Calculated properties

Compound	Space group	System	Functional	Remark	Result	lab value
HgZn2O3	Fdd2	-	r2SCAN	-	formation energy -1.14 eV per atom	-
rubidium niobate (001) surface	C2/m, No. 12	slab: large	the study of adsorption in HSE06 (starting from r²SCAN's structures)	at this coverage	adsorption energy of H by HSE06 0.76 eV	-
lithium aluminum molybdate	P-1, No. 2	-	r²SCAN+rVV10	-	volume 12.2 Å³ per atom	volume = 12.83 Å³/atom (diffraction)
thallium tantalum selenide (TlTaSe3)	Pnma, No. 62	-	HSE06+D3	-	volume 24.3 Å³ per atom	-